DFT results

Compound  Space group  System  Method  Remark  Result  experiment
SiGe  P63mc  V(Ge) (q = 0) center (site 2 of 2), Ge-rich limit, 32-atom supercell  MACE-MPA-0 (machine-learned potential)  -  formation energy 2.25 eV  -
Bi2Sb2TeSe5  -  freestanding sheet  HSE06@PBE  -  ionisation energy 5.81 eV  -
Al2CS  R3m  -  PBEsol  -  V/N 15.8 Å³ per atom  -
La3LuO6  Cm  neutral Lu interstitial, 30-atom cell, from the pure elements  PBE+D3(BJ)  doubtful: it includes the strain energy of another functional's geometry  formation energy 5.19 eV  -
In2PAs  R3m  In(i) (q = 0) center, 32-atom cell, μ_i = μ_i(pure element)  PET-OMat-S (machine-learned potential)  -  formation energy 2.20 eV  -
zinc-blende InSb  -  Se(Sb) center, 1 in every 16 substituted  PBE  doubtful  substitution energy -0.53 eV  -
ScGaAl2N4  P3m1  neutral N vacancy (next to 3 Ga and 1 Sc), 32-atom cell, from the pure elements  LAK  doubtful: it includes the strain energy of another functional's geometry  formation energy 3.47 eV  -
BeOs2Si(110) surface  Fm-3m  slab thickness = 8.1 Å  PBEsol  -  electron work function 5.07 eV  -
CrBr3  R-3  -  r2SCAN+rVV10  -  largest local spin magnetic moment μ_spin 3.044 Bohr magnetons  ordered moment 2.83 μB (rhombohedral BiI3 type, for Cr, polarized neutron diffraction)
Ta2W3Ge2Si8  Fmm2  Ga(Ge) center, Ga doping level: 25%  r2SCAN  -  cell parameter a 4.606 Å; unit-cell parameter b 23.01 Å; unit-cell edge length c 8.016 Å; average distance from the impurity site to the 10 nearest atoms 2.673 Å; lattice volume change on a per-atom basis 0.083 %  -
Fe4STe3  Fmm2  -  PBE  -  net spin moment 0.91 μB per atom  -
K5Cl3Br2(11-20) surface  R-3m  slab thickness = 6.8 Å  AM05  -  calculated E_gap 4.41 eV  -